Simulation summary

- Hf6C5 (space group C2/m): r2SCAN K0 209 GPa
- SrGeN₂ (space group No. 14): r2SCAN+rVV10 K0 103 GPa
- wurtzite CdTe (space group P63mc): HSE06 calculated Eg (direct) 1.61 eV, calculated fundamental gap including spin–orbit effects 1.31 eV [expt.: CdTe (P63mc): band gap 1.47 eV (film, UV-Vis absorption)]
- Mn₅SiB₂ (space group No. 140): r2SCAN+rVV10 magnetization M 1.20 Bohr magnetons per atom [expt.: saturation moment per atom 0.7662 μB (polycrystal, 5 K, SQUID magnetometry)]